formula; symmetry; case; theory; remark; volume [Å³/atom]; experimental value
CaZn₂PBr₃; No. 6; -; PBEsol; -; 26.5; -
MgNiO₂; No. 141; -1% (001) biaxial strain; MACE-MPA-0 (machine-learned potential); not the ground state; 9.5; -
Pt₃CuAl₂; No. 156; +3.6% (0001) biaxial strain; rMS-RPBEl; -; 15.2; -
Li2Nb2Se3S; P3m1; +3% uniaxial strain along [11-20]; PBEsol; -; 17.3; -
WMoVCrC2; P4mm; -; MACE-MPA-0 (machine-learned potential); -; 11.1; -
MAX-phase Zr₂InN; -; uniaxial strain ∥ [0001]: +0.75%; PBEsol; -; 17.1; -
CsCl-type TiRu; -; uniaxial strain ∥ [111]: -1.5%; SevenNet-l3i5 (machine-learned potential); -; 14.6; unstrained TiRu (Pm-3m): volume = 14.42 Å³/atom (diffraction)
Al2Si2SO5; Cm; -; vdW-DF3-opt1; -; 11.9; -
HfRhPt; No. 44; -; MS-PBEl; -; 16.2; -
FeGa₂Al₆; No. 189; -; HISS; -; 15.5; -
CsCaIrH₆; No. 216; -; r2SCAN; -; 14.4; -
AuInSe₂; No. 1; -; PBEsol; -; 25.7; -
NiAs-type NbS; -; -; optPBE-vdW; -; 15.9; volume = 15.42 Å³/atom (diffraction)
ordered Hg₀.₅Zn₀.₅S₀.₅Te₀.₅; No. 24; -; PBEsol; -; 26.2; -
ordered Mg₀.₅Zn₀.₅O; No. 160; -2% (0001) biaxial strain; PBEsol; -; 11.6; -
Ba₂FeAuN; No. 123; -; PBEsol; -; 22.7; -
Zr₂SnS₂Se₄; No. 156; -; HSE06+D3(BJ); -; 23.1; -
Cd2SiO4; C2/m; -; r2SCAN; -; 10.8; -
ordered Ta₀.₅Nb₀.₅W₃; No. 123; -; BEEF-vdW; -; 16.6; -
ZrMoSe₃Te; No. 156; -1% (0001) biaxial strain; rVV10; -; 24.3; -
NaNO₂; No. 5; -; r2SCAN; doubtful: it relaxed to a cell whose proportions differ from the given one's by over 8%; 13.0; NaNO2 (Imm2): volume = 13.92 Å³/atom (diffraction)
Pt₅Cu; No. 38; -; EAM (force field); -; 14.4; -
ordered Rb₀.₅K₀.₅LiSe; No. 99; -1.5% (110) biaxial strain; LDA; -; 22.9; -
CsRbNa2TiTe4; P2; -; PET-MAD-S 1.6+D3(BJ) (machine-learned potential); -; 39.8; -
ordered Ta₀.₅Nb₀.₅CoGe; No. 115; -; HSE06; -; 15.0; -
ScZr3O; Pm-3m; -; PET-OMAD-S (machine-learned potential); -; 18.2; -
InAl₄N₃As₂; No. 119; -; PET-OMAD-S (machine-learned potential); -; 15.2; -
Y3N2; P-3m1; -; LDA; -; 17.5; -
AgGa₄AlSe₈; No. 111; -; HISS+SOC; -; 24.9; -
AlNbO₄; No. 109; -; TM; -; 10.3; -
F; No. 12; at p = 1.5 GPa; optB86b-vdW; -; 12.4; -
Ca₂Rh; No. 139; -; SevenNet-0 (machine-learned potential); doubtful: it relaxed to a cell whose proportions differ from the given one's by over 8%; 25.7; -